DFT results

Formula; Space group; Case; Method; Result; experiment
CdSe; Fm-3m; -; PBE; V/N 23.7 Å³ per atom; CdSe (P63mc): volume 28.05 Å³/atom (diffraction)
Cd2Al3GaS8; C2; -; PBEsol; V/N 22.1 Å³ per atom; -
GaAlSb2; Cm, monoclinic; -; MACE-MPA-0 (machine-learned potential); K_0 51 GPa; -
SnGe5Si2; P3m1, trigonal; Ga dopant on a Sn site, 1 in every 4 substituted; PBE; "length of lattice vector a 4.066 Å; c-axis length 13.43 Å; average of the 4 shortest interatomic distances from the doping site 2.451 Å; relative change in mean atomic volume -1.618 %"; -